Computed values

formula & symmetry & case & experimental value & method & net magnetic moment μ [μB/atom] \\
\hline
CdCo2Fe & P4/mmm & - & - & GGA-PBEsol & 1.42 \\
C4H10Br2CuN10 & P-1 & - & - & r²SCAN & 0.04 \\
Fe2HfPd9 & P4/mmm & -1% biaxial strain in the (110) plane & - & r²SCAN & 0.75 \\
CoFeNiPt & P4mm & - & Fe0.25Co0.25Ni0.25Pt0.25 (alloy, Fm-3m): saturation moment per atom = 1.464 μB (magnetization isotherm at 50 K) & WC & 1.45 \\